DFT-PBEsol gives ordered Ga2P0.5Sb0.5Bi in I-42m, tetragonal (uniaxial strain ε = +3% along [001]) a calculated energy gap of 0.00 eV. rev-vdW-DF2 predicts that Pt4S3Se5 in P3m1 has an electronic density of states near the Fermi level (within about 0.4 eV) of 0.219 states/eV per atom. PET-OMat-S (machine-learned potential) predicts that PdMnTe2Se2 in P2/m has an average volume per atom of 23.7 Å³ per atom. PET-OMAD-S (machine-learned potential) gives Ti4Mo4C5 in Cm a bulk modulus B_0 of 216 GPa. DFT-PBE gives LaMnSi2 in Cmcm, orthorhombic a net magnetic moment μ of 0.48 μ_B/atom. Experiment gives LaMnSi2 (Cmcm) a net moment of 0.45 μB/atom (extrapolated to infinite field, at 4.2 K, by magnetic measurements, on a polycrystal). PBE+U predicts that MgCu3Ni4O8 in R-3m, rhombohedral has a net magnetic moment μ of 0.31 μ_B/atom. GFN1-xTB (tight binding) predicts that zincblende Si0.5Ge0.5 has an average volume per atom of 23.1 Å³ per atom. DFT-PBE gives Pd5Co3Ni2 in Cmmm a net magnetic moment μ of 0.90 μ_B/atom. DFT (LDA) predicts that Ca2YTaF12 in C222, orthorhombic (remark: doubtful) has an electron effective mass m* of 7.00 m₀. DFT (LDA) gives ordered Sn0.5Ge0.5Se2 in P2/m, monoclinic (ε_biax = -1.5% in the (100) plane) an average in-plane normal stress (+ tensile, − compressive) of -1.669 GPa. CHGNet 0.3.0 (machine-learned potential) predicts that LiCrS2 in P-3m1 (remark: not the ground state) has a bulk modulus B_0 of 61 GPa. LAK gives GaNbC2 in P63mc a calculated E_g (direct) of 0.824 eV. DFT-PBEsol gives CoVO4 in Cmmm an electronic density of states near the Fermi level (within about 0.4 eV) of 0.532 states/eV per atom. PET-OMAD-S (machine-learned potential) gives SnGeSi in P-3m1, trigonal (uniaxial strain ε = -0.75% along [11-20]) a strain energy per atom of 0.351 meV per atom and a uniaxial tensile stress (negative in compression) of -0.610 GPa. DFT-PBE predicts that Al6As5Sb in P3m1, trigonal (ε_biax = +0.5% in the (0001) plane) has a direction-averaged hole mass m_h (harmonic mean) of 0.273 m₀, a strain energy per atom of 0.524 meV per atom and an average in-plane normal stress (+ tensile, − compressive) of 0.703 GPa. DFT-PBEsol gives ordered Sn0.125Ge0.875 in Amm2, orthorhombic (uniaxial strain ε = +1% along [100]) a unit-cell parameter a of 4.140 Å, a cell length b of 8.188 Å, a cell parameter along the c axis of 11.56 Å, a theoretical density of 5.313 g/cm^3, a mean nearest-neighbour (NN) spacing of 2.487 Å and a shortest Sn–neighbor distance in the first coordination shell of 2.580 Å.